Calculated properties

crystal; space group; system; functional; remark; volume [Å³/atom]; experimental value
In2PbS2Te2; R3m, #160; -; rVV10; -; 28.6; -
B3N2Sb; P-4m2, #115; -; DFT (PBEsol); -; 9.4; -
Nb2VMn; Fm-3m; -; DFT (LDA); -; 14.1; -
Co2Mn2YLaP4; C222, #21; -; MACE-MPA-0 (machine-learned potential); -; 14.8; -
Ga5N2PAs2; Cm; -; DFT (r2SCAN); -; 17.0; -
MgZrIrCo; F-43m; -; DFT (PBEsol); -; 15.2; -
CsK2Na2H5 (cesium potassium sodium hydride); C2/m, #12; -; hybrid DFT (HSE06); -; 22.2; -
Cr-Cu compound CrCu5; Cmmm, #65; -; DFT (r2SCAN); not the ground state; 12.1; -
PbSe2 (lead selenide); I4/mcm, #140; -; DFT (r2SCAN); -; 27.3; -
baddeleyite-type TiO2; -; +3% biaxial strain in the (001) plane; PET-MAD-S 1.6 (machine-learned potential); doubtful; 10.7; unstrained TiO2 (P21/c): volume 8.68 Å³/atom (diffraction)
In3Te4 (indium telluride); R-3m, #166; +0.5% biaxial strain in the (0001) plane; HSE06+D3(BJ); -; 29.2; -
Zn3Hg2S3Se2; R3m, #160; -; DFT (r2SCAN); -; 23.2; -
Cu2BaGeS4; P3121, #152; -; DFT (r2SCAN); -; 21.6; Cu2BaGeS4 (P31): volume 21.65 Å³/atom (diffraction)
TaSi4C5; P3m1, #156; -; hybrid DFT (HSE06); -; 11.1; -
Na-Cd-Bi compound NaCdBi; F-43m, #216; -; SCAN+rVV10; -; 28.8; -
In3GaSe6 (indium gallium selenide); R3, #146; -; DFT (r2SCAN); -; 24.7; -